As2AuMnSr (I-4m2), [001], [100] shear strain component = +3.6%
functional: PBEsol
average nearest-neighbor distance: 2.703 angstrom
minimum first-shell distance around Mn: 2.556 angstrom
maximum first-shell bond length around manganese: 2.607 angstrom

Ni2Pd3PtSi3 (Amm2), under uniaxial strain of +3% in the [100] direction, other dimensions fixed
functional: PBEsol
electronic density of states near the Fermi level (within about 0.2 eV): 0.235 states/eV per atom
energy relative to the unstrained structure: 8.186 meV per atom
tension-positive uniaxial stress: 6.710 GPa

I2KPPb2 (P-6m2), at 2 gigapascals
functional: PBE
V/N: 34.0 Å^3/atom

AgIn5Te3 (P-62m)
functional: PBEsol
formation energy from the elements: 0.00 eV/atom

Bi2Sn3 (Pn-3m)
functional: MACE-MPA-0 (machine-learned potential)
V/N: 39.6 Å^3/atom

O6Si2Sn (C2), [001], [010] shear strain component = +5.4%
functional: PBEsol
average nearest-neighbor distance: 1.662 angstrom
minimum first-shell distance around Si: 1.622 angstrom
maximum first-shell bond length around silicon: 1.642 angstrom

HfN2Nb (Imma), at 2.5 gigapascals
functional: PBEsol
electronic density of states near the Fermi level (within about 0.4 eV): 0.363 states/eV per atom

AsEuSi (Pnma)
functional: PBE+U
net magnetic moment μ: 2.33 μ_B/atom

BaPdF4 (I4/mcm)
functional: PBE
lattice parameter a: 6.275 angstrom
lattice constant c: 11.04 angstrom
calculated density: 4.888 g/cm³
average nearest-neighbor distance: 2.125 angstrom
lab value: a = 6.12, c = 10.981 Å (KBrF4 type), density 5.16 g/cm³ (KBrF4 type, X-ray)

Cd2MgO3 (P3m1)
functional: PBE
remark: doubtful
reciprocal of the direction-averaged inverse hole effective mass: 0.321 mₑ

Al2GaN3 (Cm), Cm configuration, 44% heteroatomic pairs
functional: PBEsol+D3
theoretical smallest direct gap: 3.378 eV
lab value: Al2GaN3 (alloy, P63mc): band gap 4.87 eV (film, optical transmittance and reflectance)

Ag3PtSn4 (P2/m)
functional: vdW-DF2
electronic density of states near the Fermi level (within about 0.2 eV): 0.487 states/eV per atom

B2La (P6/mmm), (11-20) in-plane biaxial strain of +3%
functional: optB88-vdW
V/N: 14.1 Å^3/atom

TaSiAs (P4/nmm), -0.5% biaxial strain in the (001) plane
functional: PBEsol
electronic density of states near the Fermi level (within about 0.2 eV): 0.235 states/eV per atom
energy relative to the unstrained structure: 0.963 meV per atom
mean biaxial stress (tension positive): -1.878 GPa

Bi2SeTe2, sheet, -1% uniaxial strain in its plane, at right angles to a shortest lattice vector
functional: PBEsol
remark: doubtful
CBM depth below vacuum: 4.96 eV

Co2Fe3Ni (P2/m)
functional: LDA
electronic density of states near the Fermi level (within about 0.4 eV): 0.980 states/eV per atom
spin polarization near the Fermi level: -64.10 %
maximum site-projected spin moment: 2.707 Bohr magnetons

As3Ga2In4Sb3 (P3m1)
functional: PET-MAD-S 1.6 (machine-learned potential)
lowest zone-centre optic mode frequency (negative when imaginary): 25.87 1/cm

HgMg2SeTe2 (I-4m2), (001) in-plane biaxial strain of +3.6%, no out-of-plane cell relaxation
functional: PBE
remark: without LO-TO splitting
ω_max(Γ): 256 1/cm

Cu2IP (P-6m2), at 3 gigapascals
functional: PBE+D3(BJ)
electronic density of states near the Fermi level (within about 0.4 eV): 0.369 states/eV per atom

AsFeS (P21/c), (001) in-plane biaxial strain of -1.5%
functional: HSE06
remark: doubtful: the k-points may have missed a band edge, or a crossing of bands
theoretical smallest direct gap: 1.763 eV
lab value: unstrained AsFeS (P21/c): band gap 0.78 eV

Al3P2Sb (P3m1), on the lattice of Ga3P2Sb
functional: PET-OMat-S (machine-learned potential)
remark: without LO-TO splitting
ω_max(Γ): 416 1/cm

AlGaInSb3 (Imm2)
functional: HSE06@PBE
theoretical smallest direct gap: 0.838 eV

IrNiO6Sr2 (I4/m)
functional: r²SCAN
maximum site-projected spin moment: 1.720 Bohr magnetons

ordered WSe1.75Te0.25 (P3m1), (0001) in-plane biaxial strain of -3.6%
functional: PBE+D3(BJ)
theoretical smallest direct gap: 1.024 eV

STi (P63/mmc), +1.6% axial strain in the [0001] direction
functional: r²SCAN
electronic density of states near the Fermi level (within about 0.2 eV): 0.470 states/eV per atom

MgZn2Te3 (Imm2), +1% biaxial strain in the (001) plane
functional: PBEsol
reciprocal of the direction-averaged inverse hole effective mass: 0.246 mₑ
energy relative to the unstrained structure: 0.962 meV per atom
mean biaxial stress (tension positive): 0.515 GPa

CsCu2Cl3 (Cmcm)
functional: revTPSS
reciprocal of the direction-averaged inverse hole effective mass: 3.513 mₑ

ordered Sc0.875In0.125N (C2/m), +2.25% axial strain in the [010] direction
functional: LDA
conduction-band effective mass: 0.28 mₑ

orthorhombic CaCl2 (Pnnm), -2% biaxial strain in the (100) plane
functional: PBEsol
remark: without LO-TO splitting
ω_max(Γ): 251 1/cm

CdCu2O3 (P3m1), +1.6% biaxial strain in the (0001) plane
functional: PBEsol
lattice parameter a: 3.321 angstrom
lattice constant c: 16.03 angstrom
calculated density: 6.235 g/cm³
average nearest-neighbor distance: 1.988 angstrom
minimum first-shell distance around O: 1.913 angstrom
maximum first-shell bond length around oxygen: 2.194 angstrom

O9Te2V2 (Fdd2), (001) in-plane biaxial strain of -1.5%
functional: PBEsol
maximum first-shell bond length around tellurium: 1.937 angstrom
(001) out-of-plane strain: 1.069 %

GeSi4Sn (P3m1)
functional: MACE-MPA-0 (machine-learned potential)
V/N: 23.2 Å^3/atom